First-principles data

[MACE-MPA-0 (machine-learned potential)] Sn2CGe [R3m], under uniaxial strain of +1% in the [1-100] direction: cell volume per atom = 22 Å³ per atom
[MEAM (force field)] hcp Cu: cell volume per atom = 12 Å³ per atom [experiment: Cu (Fm-3m): volume = 11.49 Å³/atom (180 K, diffraction)]